rock salt cobalt(II) oxide | HSE06 (remark: without LO-TO splitting) | maximum zone-center phonon frequency (no LO-TO splitting): 345 cm-1; vs experimental value: highest zone-centre phonon = 336 cm⁻¹ (at room temperature, by infrared reflectivity, on a single crystal)
wurtzite indium nitride | PBEsol (remark: without LO-TO splitting) | maximum zone-center phonon frequency (no LO-TO splitting): 562 cm-1; vs experimental value: InN (F-43m): highest zone-centre phonon = 457 cm⁻¹ (film, Raman scattering)
wulfenite (PbMoO4) (I41/a) | PET-MAD, harmonic, on a structure that the potential relaxed and DFT didn't (remark: without LO-TO splitting) | maximum zone-center phonon frequency (no LO-TO splitting): 848 cm-1; vs experimental value: highest zone-centre phonon = 876 cm⁻¹ (tetragonal wulfenite, powder, Raman spectroscopy)
anti-ReO3 copper nitride | optB88-vdW (remark: without LO-TO splitting) | maximum zone-center phonon frequency (no LO-TO splitting): 634 cm-1; vs experimental value: Cu3N (cubic anti-ReO3, Pm-3m): highest zone-centre phonon = 629.1 cm⁻¹ (film, FTIR reflectivity and transmissivity)
Nb2AlC MAX phase | PET-MAD, harmonic, on a structure that the potential relaxed and DFT didn't (remark: without LO-TO splitting) | maximum zone-center phonon frequency (no LO-TO splitting): 617 cm-1
1T-titanium diselenide | BLYP (remark: it relaxed far from the starting structure; without LO-TO splitting) | maximum zone-center phonon frequency (no LO-TO splitting): 267 cm-1
brucite magnesium hydroxide (P-3m1) | BEEF-vdW (remark: without LO-TO splitting) | maximum zone-center phonon frequency (no LO-TO splitting): 3824 cm-1; vs experimental value: highest zone-centre phonon = 3696 cm⁻¹ (brucite, powder, FTIR)
chalcopyrite silver gallium telluride | optB88-vdW (remark: without LO-TO splitting) | maximum zone-center phonon frequency (no LO-TO splitting): 191 cm-1
corundum-type Mg4Ta2O9 (P-3c1) | PBEsol (remark: without LO-TO splitting) | maximum zone-center phonon frequency (no LO-TO splitting): 801 cm-1; vs experimental value: highest zone-centre phonon = 823 cm⁻¹ (powder, 84 K, Raman scattering)
cubic potassium tantalate | vdW-DF-cx (remark: without LO-TO splitting) | maximum zone-center phonon frequency (no LO-TO splitting): 532 cm-1; vs experimental value: highest zone-centre phonon = 838 cm⁻¹ (cubic perovskite, 295 K, infrared reflectance)
α-lithium iridate (C2/m) | HSE06 (remark: without LO-TO splitting) | maximum zone-center phonon frequency (no LO-TO splitting): 626 cm-1; vs experimental value: highest zone-centre phonon = 640 cm⁻¹ (powder, micro-Raman)
zinc blende aluminum nitride | r2SCAN+D4 (remark: without LO-TO splitting) | maximum zone-center phonon frequency (no LO-TO splitting): 671 cm-1; vs experimental value: AlN (F-43m): highest zone-centre phonon = 646 cm⁻¹ (film, infrared spectroscopic ellipsometry)
ZrS3 (P21/m) | optB88-vdW (remark: without LO-TO splitting) | maximum zone-center phonon frequency (no LO-TO splitting): 499 cm-1; vs experimental value: highest zone-centre phonon = 527 cm⁻¹ (monoclinic ZrS3 type, Raman spectroscopy)
fluorite cadmium fluoride | revTPSS (remark: without LO-TO splitting) | maximum zone-center phonon frequency (no LO-TO splitting): 299 cm-1; vs experimental value: highest zone-centre phonon = 315 cm⁻¹ (300 K, Raman scattering)
chalcopyrite cadmium silicon phosphide | HSEsol (remark: without LO-TO splitting) | maximum zone-center phonon frequency (no LO-TO splitting): 499 cm-1
CdO (cadmium oxide) (Fm-3m) | rev-vdW-DF2 (remark: without LO-TO splitting) | maximum zone-center phonon frequency (no LO-TO splitting): 250 cm-1; vs experimental value: highest zone-centre phonon = 262 cm⁻¹ (rocksalt, infrared measurements)
gamma-copper(I) iodide (F-43m) | HSE06+D3 (remark: without LO-TO splitting) | maximum zone-center phonon frequency (no LO-TO splitting): 146 cm-1; vs experimental value: highest zone-centre phonon = 126 cm⁻¹ (300 K, inelastic neutron scattering)
Sn4As3 (R-3m) | r2SCANh (remark: without LO-TO splitting) | maximum zone-center phonon frequency (no LO-TO splitting): 178 cm-1; vs experimental value: Sn4As3 (R3m): highest zone-centre phonon = 178 cm⁻¹ (single crystal, polarized Raman)
Cs2SnI6 (Fm-3m) | PBEsol, harmonic, on the crystal relaxed again in that (remark: without LO-TO splitting) | maximum zone-center phonon frequency (no LO-TO splitting): 158 cm-1
γ-copper(I) chloride | LAK (remark: without LO-TO splitting) | maximum zone-center phonon frequency (no LO-TO splitting): 120 cm-1; vs experimental value: highest zone-centre phonon = 166 cm⁻¹ (4.2 K, inelastic neutron scattering)
zircon-type thulium phosphate | HSE06+D3 (remark: without LO-TO splitting) | maximum zone-center phonon frequency (no LO-TO splitting): 1101 cm-1; vs experimental value: highest zone-centre phonon = 1065 cm⁻¹ (single crystal, 295 K, polarised Raman scattering)
scheelite-type barium tungstate | revTPSS (remark: without LO-TO splitting) | maximum zone-center phonon frequency (no LO-TO splitting): 920 cm-1; vs experimental value: highest zone-centre phonon = 926 cm⁻¹ (scheelite, single crystal, 300 K, Raman scattering)
NiWO4 (P2/c) | B3LYP (remark: without LO-TO splitting) | maximum zone-center phonon frequency (no LO-TO splitting): 889 cm-1; vs experimental value: highest zone-centre phonon = 890 cm⁻¹ (wolframite, monoclinic P2/c, powder, Raman spectroscopy)
CdI2-type zirconium diselenide | revPBE (remark: it relaxed far from the starting structure; without LO-TO splitting) | maximum zone-center phonon frequency (no LO-TO splitting): 242 cm-1